Computed values

At the DFT-LDA level, RbCO in I4/mmm (remark: doubtful) shows a directionally averaged hole effective mass (harmonic mean) of 2.223 m0.
According to OFR2, Mn2FeAs (manganese iron arsenide) in F-43m (+1% uniaxial strain parallel to [111]) (remark: doubtful) has a net spin moment of 0.75 Bohr magnetons per atom.
At the LAK level, Li2CaAg2As2 in R-3m (+0.75% uniaxial strain along [0001]) shows a calculated bandgap of 0.00 eV.
At the DFT-LDA level, 2H-MoTe2 in P63/mmc shows a cell volume per atom of 24.1 Å^3/atom. When MoTe2 (P63/mmc) is measured, the volume is 24.96 Å³/atom (diffraction).